First-principles data

Compound; Symmetry; Case; Functional; Remark; Result; experimental value
GaLiAs2O7; No. 5; -; GGA-PBEsol; -; "density 4.473 g/cm3; mean distance to the closest neighbouring atom 1.749 Å; a 6.634 Å; b-axis lattice constant 8.240 Å; lattice constant c 4.736 Å; β (conventional cell) 103.9 deg"; "a = 6.638, b = 8.181, c = 4.696 Å (single crystal, 293 K, single-crystal X-ray diffraction, on the paper's own axes); GaLiAs2O7 (monoclinic): density 4.543 g/cm³ (X-ray density from lattice parameters)"
AlLiS2; No. 160; -; optB88-vdW; -; me* 0.26 m0; -
GaB5N3P3; No. 187; under 2 GPa pressure; rev-vdW-DF2; -; computed direct band gap 0.571 eV; -
Ga4AlIn3As8; R3m; -; LDA; without LO-TO splitting; highest Γ-point phonon frequency 350 1/cm; -
AlGa3O6; No. 8; -; PBE+D3; -; computed energy band gap 2.44 eV; Al0.5Ga1.5O3 (alloy, monoclinic beta, C2/m): band gap 5.15 eV (film, XPS energy loss onset)
Nb6HgSn; Pm-3; -; MACE-MPA-0 (machine-learned potential); -; formation energy per atom -0.04 eV/atom; -
Zr4CN3; No. 221; -; LDA; -; volume 11.8 Å^3/atom; -
PdNi; No. 164; -; EAM (force field); -; "elastic constant C44 38.11 GPa; ν (Hill average) 0.355; isotropic aggregate VP 4.531 km/s; polycrystalline shear wave velocity 2.150 km/s; elastic-constant Debye temperature TD 304.7 K"; -
Pb3SnTe4; P4/mmm; -1.2% biaxial strain in the (001) plane; AM05; -; me* 0.12 m0; -
V2S5; No. 139; under 1.5 GPa pressure; LDA; -; density of states N(E) averaged over approximately EF ± 0.2 eV 0.653 states/eV per atom; -
InAlO3; No. 161; biaxially strained by -1.6% in the (0001) plane; GGA-PBEsol; -; volume 10.0 Å^3/atom; -
HgClI; No. 115; [100], [001] shear strain component = +3%; PBEsol+D3; -; me* 0.21 m0; -
antifluorite Rb2S; Fm-3m; at 6 GPa; HSE06@PBE; -; computed direct band gap 4.114 eV; -
Ti2CaBaO6; No. 123; -1% strain applied along the [001] axis; GGA-PBEsol; -; volume 11.9 Å^3/atom; -
BiCaLi; No. 216; -; HSE06@PBE; -; computed energy band gap 2.01 eV; -
Cd2SeTe; No. 156; -; GGA-PBE; -; "a 4.532 Å; lattice constant c 7.418 Å; density 5.428 g/cm3; mean distance to the closest neighbouring atom 2.734 Å; shortest Cd–neighbor distance in the first coordination shell 2.687 Å; maximum first-shell bond length around cadmium 2.868 Å"; -
Ti2HfSiO8; No. 25; -; GGA-PBEsol; -; computed energy band gap 1.65 eV; -
Al3P2As; No. 156; -; GGA-PBEsol; -; orientationally averaged effective hole mass (harmonic average) 0.297 m0; -
MoP; P63/mmc; started as wurtzite; PET-OMat-S (machine-learned potential); -; energy per atom referenced to the WC-type structure 583.8 meV atom⁻¹; -
Ni6PtMn; No. 123; under 20 GPa pressure; LDA; -; computed energy band gap 0.00 eV; -
YSi2; No. 191; -; WC; -; "density of states N(E) averaged over approximately EF ± 0.2 eV 0.580 states/eV per atom; average Fermi velocity 6.996 10⁵ m/s"; -
SnGeSb4Se4Te4; -; sheet; GGA-PBEsol; -; "a 4.122 Å; b-axis lattice constant 7.162 Å; mean distance to the closest neighbouring atom 2.842 Å; thickness between the outermost atoms 10.68 Å"; -
Sn5CuO6; No. 8; -; GGA-PBE; -; ⟨dNN⟩ (Cu site, 4-fold coordination) 1.968 Å; -
Fe2SO4; No. 14; -; r²SCAN; -; magnetic moment 0.00 μB/atom; -
WS2; P63/mmc; at 3 GPa; r2SCAN+rVV10; -; computed direct band gap 1.986 eV; WS2 (P63/mmc) at ambient pressure: smallest direct gap 1.98 eV (300 K, A exciton transition energy, exciton binding not added)
SnKPBr2; No. 187; -; GGA-PBEsol; -; formation energy per atom -0.70 eV/atom; -
Zr3Se2S4; P-1; -0.5% biaxial strain in the (001) plane; PBE+D3(BJ); -; volume 22.4 Å^3/atom; -
Bi2RuFeO6; R3; +2.4% biaxial strain in the (0001) plane; MACE-MPA-0 (machine-learned potential); not the ground state; "strain energy 1.792 meV atom⁻¹; average in-plane stress (tensile positive) 3.010 GPa"; -
NiCo2Fe2; No. 12; -; r²SCAN; -; "density of states N(E) averaged over approximately EF ± 0.2 eV 0.654 states/eV per atom; spin polarization P close to the Fermi level -59.66 %; largest single-site spin moment (m_max) 2.871 Bohr magnetons"; -
SnHf3; No. 225; -; r²SCAN; without LO-TO splitting; highest Γ-point phonon frequency 159 1/cm; -
Mg2SSe; R3m; -; LDA; -; "elastic constant C33 91.37 GPa; elastic constant C44 14.47 GPa; ν (Hill average) 0.362; isotropic aggregate VP 5.302 km/s; polycrystalline shear wave velocity 2.468 km/s; elastic-constant Debye temperature TD 288.3 K"; -
Sn4CuPd3; No. 164; -; GGA-PBE; -; volume 20.4 Å^3/atom; -